Calculations on Ti4O7 (tetratitanium heptoxide) (No. 12) with r2SCAN+U yield a cell volume per atom of 11.2 Å³/atom. Measurements on Ti4O7 (P-1) find a volume of 10.57 Å³/atom (diffraction). With r2SCAN+rVV10, we obtain for zinc-blende cadmium selenide (No. 216) a cell volume per atom of 28.4 Å³/atom. When CdSe (P63mc) is measured, the volume is 28.05 Å³/atom (diffraction). Calculations on lanthanum ruthenium phosphide (LaRu2P2) (No. 139) with r2SCAN yield a cell volume per atom of 17.9 Å³/atom. With r2SCAN, we obtain for barium phosphide (BaP) (No. 225) a cell volume per atom of 35.9 Å³/atom.